{"compound": "SrCuIn5", "space_group": "P4/mmm, No. 123", "method": "r²SCAN", "compression modulus [GPa]": 47}
{"compound": "Y2Pt8B", "space_group": "Amm2, No. 38", "method": "r²SCAN", "compression modulus [GPa]": 184}
{"compound": "YCo3P2", "space_group": "Pmmn, No. 59", "method": "r²SCAN", "compression modulus [GPa]": 183}
{"compound": "Cu3Zn", "space_group": "Pm-3m", "method": "r²SCAN", "compression modulus [GPa]": 149}
{"compound": "TaV2Te6", "space_group": "C2/m, No. 12", "method": "r2SCAN+rVV10", "compression modulus [GPa]": 35}
{"compound": "C9H8BrNO2", "space_group": "P-1, No. 2", "method": "r2SCAN+rVV10", "compression modulus [GPa]": 15}
{"compound": "CrIrF6", "space_group": "R-3", "method": "r2SCAN+U", "compression modulus [GPa]": 55}
{"compound": "DyMnGa", "space_group": "P-62m, No. 189", "method": "r²SCAN", "compression modulus [GPa]": 75}
{"compound": "YZnIn", "space_group": "P63mc", "method": "r²SCAN", "compression modulus [GPa]": 71}
{"compound": "SnSe", "space_group": "P21/m, No. 11", "experiment": "SnSe (GeS-type orthorhombic (Phase I), Pnma): bulk modulus = 39.8 GPa (powder, 300 K, EOS fit to synchrotron XRD P-V data)", "method": "r2SCAN+rVV10", "compression modulus [GPa]": 31}
{"compound": "BaSrPd2Zn2", "space_group": "P-3m1, No. 164", "method": "r²SCAN", "compression modulus [GPa]": 51}
{"compound": "Y2Au4InAl3", "space_group": "P-4m2", "method": "r²SCAN", "compression modulus [GPa]": 107}